First-principles data

At the DFT (r2SCAN) level, In5AlAs6 (R3) shows a calculated width of the largest electronic gap close to E_F of 0.493 eV and a calculated highest occupied to lowest unoccupied eigenvalue gap of 0.493 eV. According to HSE12, In₃AlPAs₃ (Pmm2, No. 25) has a calculated width of the largest electronic gap close to E_F of 1.286 eV and a calculated highest occupied to lowest unoccupied eigenvalue gap of 1.286 eV. According to r2SCAN+D3(BJ), the S_Cl defect in LiH₃N₃C₃O₃Cl (R3m, No. 160) (1 out of 4) (remark: doubtful: it relaxed to a cell whose proportions differ from the given one's by over 8%) has a calculated width of the largest electronic gap close to E_F of 2.940 eV and a calculated highest occupied to lowest unoccupied eigenvalue gap of 0.990 eV. At the DFT (r2SCAN) level, Pd substituting for Li (site 2 of 3) in Li5HF4 (R-3m) (1 in 20) shows a calculated width of the largest electronic gap close to E_F of 3.245 eV and a calculated highest occupied to lowest unoccupied eigenvalue gap of 0.000 eV. At the DFT-LDA level, the I_S defect (site 2 of 2) in Cd₂Zn₂S₃Se (Amm2, No. 38) (1 out of 12) shows a calculated width of the largest electronic gap close to E_F of 0.676 eV and a calculated highest occupied to lowest unoccupied eigenvalue gap of 0.000 eV. According to DFT (PBEsol), the Sn_Fe defect in Ba₂FeTaO₆ (Fm3̄m, No. 225) (1 out of 4) (remark: not the ground state; doubtful: the result may have an error that comes from the set-up or the analysis) has a calculated width of the largest electronic gap close to E_F of 0.715 eV. At the hybrid DFT (HSE06) level, In₂GaP₃ (Pmn2₁, No. 31) shows a calculated width of the largest electronic gap close to E_F of 1.662 eV and a calculated highest occupied to lowest unoccupied eigenvalue gap of 1.662 eV. At the hybrid DFT (HSE06) level, the Ag_Mo defect in wolframite-type MgMoO₄ (P2/c, No. 13) (25% Ag substitution) shows a calculated width of the largest electronic gap close to E_F of 1.137 eV, a calculated highest occupied to lowest unoccupied eigenvalue gap of 0.717 eV, a total spin magnetic moment of the cell of 1 Bohr magnetons and a maximum spin magnetic moment on a single atom of 0.495 Bohr magnetons. As measured, undoped MgMoO4 (C2/m) has a band gap of 4.97 eV (single crystal, optical absorption edge). According to hybrid DFT (HSE06), the Cu_Cd defect in BeCdGe₂P₄ (I4̄, No. 82) (1 out of 5) has a calculated width of the largest electronic gap close to E_F of 1.592 eV and a calculated highest occupied to lowest unoccupied eigenvalue gap of 0.000 eV. According to r2SCAN+D3(BJ)-ATM, the neutral P_Al defect (site 1 of 4) in CdAl₄P₄Se (R3m, No. 160) (40-atom simulation cell) (remark: doubtful) has a calculated width of the largest electronic gap close to E_F of 0.264 eV. At the GW (G0W0 from r2SCAN) level, RhBiS (P2₁3, No. 198) shows a calculated width of the largest electronic gap close to E_F of 0.998 eV and a calculated highest occupied to lowest unoccupied eigenvalue gap of 0.998 eV. At the SCAN0 level, the Bi_Cu defect in CuAu-ordered CuInS₂ (1 out of 8) shows a calculated width of the largest electronic gap close to E_F of 1.535 eV and a calculated highest occupied to lowest unoccupied eigenvalue gap of 1.535 eV. In experiments on undoped CuInS2 (chalcopyrite, I-42d), the band gap is 1.55 eV (single crystal, optical absorption). At the HSE03 level, Al₇PAs₆ (R3m, No. 160) shows a calculated width of the largest electronic gap close to E_F of 1.900 eV and a calculated highest occupied to lowest unoccupied eigenvalue gap of 1.900 eV. According to HSEsol+SOC, In₄PAs₂Sb (I4̄, No. 82) has a calculated width of the largest electronic gap close to E_F of 0.387 eV and a calculated highest occupied to lowest unoccupied eigenvalue gap of 0.387 eV. According to WC, the neutral Vac_Rb defect (site 1 of 3) in Rb₃BiF₆ (R3, No. 146) (30-atom simulation cell) has a calculated width of the largest electronic gap close to E_F of 4.582 eV and a calculated highest occupied to lowest unoccupied eigenvalue gap of 0.356 eV. At the PBE0 level, the neutral Vac_Ba defect (8-fold site) in Ba₃CrO₅ (I4/mcm, No. 140) (36-atom simulation cell) (remark: doubtful) shows a calculated width of the largest electronic gap close to E_F of 1.911 eV.